Computed values

Crystal	Space group	System	Theory	Result	measured
CuZr	R-3m	-	PBE	E<sub>f</sub> 0.16 eV per atom	-
Ge<sub>3</sub>SiO<sub>8</sub>	R-3	+2.4% biaxial strain in (0001), no Poisson relaxation	SevenNet-l3i5 (machine-learned potential)	strain energy E<sub>s</sub> 18.15 meV atom⁻¹; average in-plane stress (tensile positive) 13.30 GPa	-
zirconium tungsten vanadium oxide (Zr<sub>2</sub>WVO<sub>8</sub>)	Cmmm	-	WC	volume 11.9 Å³/atom	-
KMgSb	P4/nmm	-3% biaxial strain in the (001) plane	PBE	lattice parameter a 4.696 angstrom; c lattice constant 8.535 angstrom; crystallographic density D<sub>x</sub> 3.267 g/cm3; mean NN distance 3.131 angstrom; shortest K nearest-neighbour distance 3.560 angstrom; longest K bond length in the first coordination shell 3.821 angstrom	unstrained KMgSb (P4/nmm): a = 4.812, c = 8.202 Å (diffraction)